Computed values

PET-OMat-S (machine-learned potential) run on Hf-Zr-Ti-In compound Hf2ZrTi3In2 (space group Fmmm) finished: modulus of rigidity (Hill average) = 42.46 GPa, Young's modulus (Voigt–Reuss–Hill average) = 110.5 GPa, highest Γ-point phonon frequency of the simulation cell = 219.2 cm^-1, E_mix (ref. HfTi2In and HfZr2In, both P4/mmm) = 17.11 meV atom⁻¹, Poisson's ratio (Hill) = 0.302, speed of sound (longitudinal, polycrystalline) = 4.197 km s⁻¹
rVV10 run on MnNi2S6 (manganese nickel sulfide) (space group C2/m) finished: modulus of rigidity (Hill average) = 14.06 GPa, Young's modulus (Voigt–Reuss–Hill average) = 38.12 GPa, largest local magnetic moment (spin contribution) = 2.729 μ_B, Poisson's ratio (Hill) = 0.356
DFT-PBEsol run on potassium iodide (KI) (space group Fm-3m) finished: modulus of rigidity (Hill average) = 6.27 GPa, Young's modulus (Voigt–Reuss–Hill average) = 16.15 GPa, elastic stiffness constant C11 = 31.19 GPa, elastic stiffness constant C12 = 3.48 GPa, elastic stiffness constant C44 = 3.44 GPa, Poisson's ratio (Hill) = 0.288 [measured: shear modulus = 6 GPa, Young's modulus = 15 GPa (polycrystal, 298 K), C11 = 27 GPa (NaCl type, single crystal), C12 = 4.3 GPa (cubic, single crystal, 298 K), C44 = 3.69 GPa (fcc, single crystal, 300 K, adiabatic, ultrasonic), Poisson's ratio = 0.29 (isotropic average of measured elastic constants)]
PET-MAD-S 1.6 (machine-learned potential) run on Cd2ZnSeTe2 (space group I-4m2) finished: modulus of rigidity (Hill average) = 18.44 GPa, Young's modulus (Voigt–Reuss–Hill average) = 48.49 GPa, elastic stiffness constant C11 = 71.53 GPa, elastic stiffness constant C12 = 21.88 GPa, elastic stiffness constant C13 = 36.42 GPa, elastic stiffness constant C33 = 60.86 GPa
PET-MAD-S 1.6 (machine-learned potential) run on CaPdGe2 (calcium palladium germanide) (space group Cmcm) finished: modulus of rigidity (Hill average) = 36.54 GPa, Young's modulus (Voigt–Reuss–Hill average) = 94.35 GPa, highest Γ-point phonon frequency of the simulation cell = 223.7 cm^-1, Poisson's ratio (Hill) = 0.291, speed of sound (longitudinal, polycrystalline) = 4.389 km s⁻¹, polycrystalline transverse sound velocity = 2.383 km s⁻¹
MACE-MPA-0 (machine-learned potential) run on Ti12Fe3Co (space group C2/m) finished: modulus of rigidity (Hill average) = 55.07 GPa, Young's modulus (Voigt–Reuss–Hill average) = 146.8 GPa, highest Γ-point phonon frequency of the simulation cell = 227.6 cm^-1, E_mix (ref. Ti3Fe and Ti3Co, both Immm) = 2.099 meV atom⁻¹, Poisson's ratio (Hill) = 0.333, speed of sound (longitudinal, polycrystalline) = 6.249 km s⁻¹
PET-OMat-S (machine-learned potential) run on Sr-Pd-Al compound Sr2PdAl (space group R3m) finished: modulus of rigidity (Hill average) = 9.57 GPa, Young's modulus (Voigt–Reuss–Hill average) = 26.41 GPa, elastic stiffness constant C11 = 48.53 GPa, elastic stiffness constant C12 = 30.54 GPa, elastic stiffness constant C13 = 28.12 GPa, elastic stiffness constant C33 = 62.29 GPa
DFT-r2SCAN run on RbAgHgSe2 (rubidium silver mercury selenide) (space group I-4m2) finished: modulus of rigidity (Hill average) = 7.51 GPa, Young's modulus (Voigt–Reuss–Hill average) = 20.63 GPa, Poisson's ratio (Hill) = 0.373, speed of sound (longitudinal, polycrystalline) = 2.376 km s⁻¹, polycrystalline transverse sound velocity = 1.068 km s⁻¹, elastic Debye temperature θ_D = 118.3 K
PET-OMat-S (machine-learned potential) run on Sn3SbBi3 (space group P-1) finished: modulus of rigidity (Hill average) = 14.76 GPa, Young's modulus (Voigt–Reuss–Hill average) = 39.70 GPa, Poisson's ratio (Hill) = 0.345
rev-vdW-DF2 run on rhombohedral tungsten disulfide finished: modulus of rigidity (Hill average) = 42.36 GPa, Young's modulus (Voigt–Reuss–Hill average) = 102.7 GPa, elastic stiffness constant C11 = 244.6 GPa, elastic stiffness constant C12 = 54.71 GPa, elastic stiffness constant C13 = 13.92 GPa, elastic stiffness constant C33 = 47.38 GPa [measured: WS2 (P63/mmc): Young's modulus = 302.4 GPa (monolayer)]
SevenNet-0 (machine-learned potential) run on Sc-Pd-Sn compound Sc2Pd2Sn (space group P4/mbm) finished: modulus of rigidity (Hill average) = 22.31 GPa, Young's modulus (Voigt–Reuss–Hill average) = 62.47 GPa, elastic stiffness constant C11 = 133.8 GPa, elastic stiffness constant C12 = 102.3 GPa, elastic stiffness constant C13 = 90.49 GPa, elastic stiffness constant C33 = 112.9 GPa
MACE-MPA-0 (machine-learned potential) run on Sr-Pt-Al-Sn compound Sr3PtAl3Sn2 (space group P-62m) finished: modulus of rigidity (Hill average) = 26.86 GPa, Young's modulus (Voigt–Reuss–Hill average) = 68.61 GPa, elastic stiffness constant C11 = 69.69 GPa, elastic stiffness constant C12 = 35.38 GPa, elastic stiffness constant C13 = 39.47 GPa, elastic stiffness constant C33 = 102.8 GPa
PET-OMAD-S (machine-learned potential) run on InAl2GaP2Sb2 (space group P1) finished: modulus of rigidity (Hill average) = 30.87 GPa, Young's modulus (Voigt–Reuss–Hill average) = 79.20 GPa, highest Γ-point phonon frequency of the simulation cell = 418.3 cm^-1, E_mix (ref. InGa3P2Sb2 and InAl3P2Sb2, both C2) = 2.590 meV atom⁻¹, Poisson's ratio (Hill) = 0.283, Vickers hardness (empirical model) = 4.662 GPa
PET-OMAD-S (machine-learned potential) run on Cd4SeTe3 (space group Amm2) finished: modulus of rigidity (Hill average) = 13.56 GPa, Young's modulus (Voigt–Reuss–Hill average) = 36.78 GPa, Poisson's ratio (Hill) = 0.356, speed of sound (longitudinal, polycrystalline) = 3.238 km s⁻¹, polycrystalline transverse sound velocity = 1.530 km s⁻¹, elastic Debye temperature θ_D = 160.3 K
PET-OMAD-S (machine-learned potential) run on HfTe3Se (space group Ama2) finished: modulus of rigidity (Hill average) = 25.86 GPa, Young's modulus (Voigt–Reuss–Hill average) = 61.08 GPa, highest Γ-point phonon frequency of the simulation cell = 184.8 cm^-1, E_mix (ref. HfTe4 and HfSe4, both P4/mcc) = -0.124 meV atom⁻¹, Poisson's ratio (Hill) = 0.181, speed of sound (longitudinal, polycrystalline) = 3.001 km s⁻¹
PET-OMAD-S (machine-learned potential) run on Pd2AuTe6 (space group P-31m) finished: modulus of rigidity (Hill average) = 29.90 GPa, Young's modulus (Voigt–Reuss–Hill average) = 78.96 GPa, elastic stiffness constant C11 = 124.1 GPa, elastic stiffness constant C12 = 50.25 GPa, elastic stiffness constant C13 = 57.57 GPa, elastic stiffness constant C33 = 87.34 GPa